Calculated properties

We ran DFT-PBE on Nb2Cs3AsSe11 in Cc, monoclinic and found that its cell length a is 15.591 Å, its cell parameter along the b axis is 14.461 Å, its cell length c is 10.457 Å and its β is 96.53 degrees.
We ran r²SCAN0 on BiTeCl in P63mc, hexagonal and found that its formation energy per atom is -0.7 eV/atom. Experiment gives it a formation enthalpy of -165.2 kJ/mol (298 K, from decomposition vapour pressure data).
We ran B3LYP on rock-salt LiI and found that its calculated minimum direct band gap is 5.56 eV. Experiment gives it an optical gap of 5.94 eV (lowest exciton peak).
We ran B3LYP on alpha-Sn2Hg3K2S8 and found that its formation energy per atom is -0.6 eV/atom.
When VHoO4 in I41/amd, tetragonal is calculated with r²SCAN+D3, the single-crystal elastic constant C33 is 339 GPa, the single-crystal elastic constant C44 is 51.1 GPa and the single-crystal elastic constant C66 is 19.0 GPa. Measurements on VHoO4 (I41/amd) find a C33 of 310.5 GPa, a C44 of 48.5 GPa and a C66 of 16.1 GPa.
We ran DFT-HSE06 on chalcopyrite-type ZnGeP2 (remark: without LO-TO splitting) and found that its highest phonon wavenumber at q = 0 (without LO–TO splitting) is 402 1/cm. As measured, it has a highest zone-centre phonon of 399 cm⁻¹ (optical phonon spectroscopy).
We ran DFT-HSE06 on Cs5P5Se12 in P-4, tetragonal (on the r2SCAN+rVV10 structure) and found that its calculated energy band gap is 2.2 eV. When Cs5P5Se12 (P-4) is measured, the optical gap is 2.17 eV (approximate absorption edge).
We ran SCAN on NbSe3 in P21/m, monoclinic and found that its single-crystal elastic constant C33 is 84.3 GPa, its single-crystal elastic constant C44 is 32.3 GPa and its single-crystal elastic constant C66 is 14.4 GPa.
When hexagonal close-packed Zn is calculated with RPBE, the G_iso is 33.8 GPa, the effective isotropic Young modulus Y is 84.1 GPa, the isotropic Poisson's ratio is 0.245, the single-crystal elastic constant C11 is 151 GPa, the single-crystal elastic constant C12 is 37.2 GPa and the single-crystal elastic constant C13 is 38.1 GPa. In the lab, it shows a shear modulus of 43 GPa (hcp), a Young's modulus of 108.4 GPa (polycrystal, 298 K, commercially pure, fine-grained), a Poisson's ratio of 0.25 (rolled), a C11 of 161 GPa (hcp, single crystal, 298 K), a C12 of 36.4 GPa (single crystal, 300 K) and a C13 of 50.8 GPa (hcp, single crystal, 298 K).
When β-brass (ZnCu) in Pm-3m, cubic is calculated with RPBE, the formation energy per atom is -0.1 eV/atom. In experiments on it, the formation enthalpy is -23.45 kJ/mol (β′, 298 K).
We ran RPBE on zero-dimensional perovskite PbCs4Br6 in R-3c, rhombohedral and found that its formation energy per atom is -1.6 eV/atom.
When ZrGeTe4 in Cmc21, orthorhombic is calculated with HSEsol, the calculated energy band gap is 0.7 eV. When ZrGeTe4 (Cmc21) is measured, the band gap is 0.5 eV (photoresponse onset).